DFT results

LaNbO4 in I41/a, (001) surface, 11.7 Å film / r2SCAN meta-GGA / E_vac − E_VBM: 7.20 eV
PbF2 in Fm-3m, (111) surface, 10.2 Å film / DFT-LDA / E_vac − E_VBM: 6.92 eV
Al2O3 in R-3, (11-20) surface, 9.6 Å film / DFT-LDA / E_vac − E_VBM: 7.69 eV
BN, sheet / DFT-LDA / E_vac − E_VBM: 6.13 eV
ScInAl2N4 in P3m1, (11-20) surface, 5.0 Å film / DFT (PBEsol) / E_vac − E_VBM: 4.78 eV
α-GeSe, sheet, 5 layers / rev-vdW-DF2 / E_vac − E_VBM: 4.74 eV; vs measured: GeSe (orthorhombic layered, Pnma): ionisation energy 5.48 eV (XPS)
ordered Ge0.5Si0.5O2 in Cmmm, (010) surface, 12.3 Å film / DFT (PBE) / E_vac − E_VBM: 8.06 eV
α-SnS in Pnma, sheet, 1 layer / HSE06@PBE / E_vac − E_VBM: 4.94 eV; vs measured: SnS (Pnma): ionisation energy 4.71 eV (single crystal, 300 K, XPS)
Bi2Sb2SeTe2S3, sheet / PBE0@PBE / E_vac − E_VBM: 5.90 eV
Al3PAs2 in P3m1, (11-20) surface, 8.0 Å film / DFT (PBE) / E_vac − E_VBM: 5.48 eV
HfSi4C5 in I-4, (100) surface, 7.1 Å film / DFT (PBE) / E_vac − E_VBM: 5.14 eV
rutile GeO2 in P42/mnm, (110) surface, 15.7 Å film / AM05 / E_vac − E_VBM: 7.64 eV
rock-salt YN in Fm-3m, (001) surface, 9.7 Å film / HSE06@PBE / E_vac − E_VBM: 3.89 eV
MgGeN2 in R3m, (11-20) surface, 6.4 Å film / DFT (PBEsol) / E_vac − E_VBM: 5.09 eV
ordered Si0.5Ge0.25Sn0.25 in R3m, (11-20) surface, 4.1 Å film, hydrogen-capped / DFT (PBE) / E_vac − E_VBM: 5.04 eV
Ga2AlPAs2 in I-4m2, (100) surface, 4.0 Å film / r2SCAN meta-GGA / E_vac − E_VBM: 5.69 eV
HfO2 in P42/nmc, (100) surface, 7.2 Å film / DFT-LDA / E_vac − E_VBM: 6.19 eV
zinc-blende CdSe in F-43m, (110) surface, 10.8 Å film / DFT (PBEsol) / E_vac − E_VBM: 5.65 eV; vs measured: CdSe (phase not stated): ionisation energy 6.62 eV (single crystal, (110) face, 1x1 surface)
InGaAl2N4 in P3m1, (11-20) surface, 4.9 Å film / DFT-LDA / E_vac − E_VBM: 5.55 eV
InP, (110) film, about 8 Å thick, with Sb for the outermost P / PBE+D3 / E_vac − E_VBM: 4.21 eV
zinc-blende Si0.5Ge0.5, (110) surface, 9.8 Å film, hydrogen-capped / optB88-vdW / E_vac − E_VBM: 4.65 eV
GaN, (110) film, about 11 Å thick, with B for the outermost Ga / MS2 / E_vac − E_VBM: 6.36 eV
InBPSb in P3m1, (11-20) surface, 3.9 Å film / PBE0@PBE / E_vac − E_VBM: 5.81 eV
HfZrTi2O8 in Imm2, (100) surface, 10.1 Å film / r2SCAN meta-GGA / E_vac − E_VBM: 7.41 eV
InGaAsSb in P3m1, (11-20) surface, 4.4 Å film / DFT (PBEsol) / E_vac − E_VBM: 5.17 eV
YSc2N3 in Immm, (010) surface, 6.9 Å film / DFT-LDA / E_vac − E_VBM: 3.35 eV
ZnGeN2 in P21/c, (010) surface, 15.9 Å film / DFT (PBEsol) / E_vac − E_VBM: 5.91 eV
HgZnSSe in P3m1, (11-20) surface, 4.0 Å film / HSE06 hybrid DFT / E_vac − E_VBM: 6.51 eV
In2AlP2As in P3m1, (11-20) surface, 8.3 Å film / DFT (PBEsol) / E_vac − E_VBM: 5.34 eV
InAlPSb in P3m1, (11-20) surface, 4.2 Å film / DFT (PBEsol) / E_vac − E_VBM: 5.46 eV
Li2ScBiS4 in C2/m, (010) surface, 9.5 Å film / HSEsol / E_vac − E_VBM: 5.64 eV
LiBC in P63/mmc, (11-20) surface, 8.2 Å film / DFT (PBE) / E_vac − E_VBM: 4.58 eV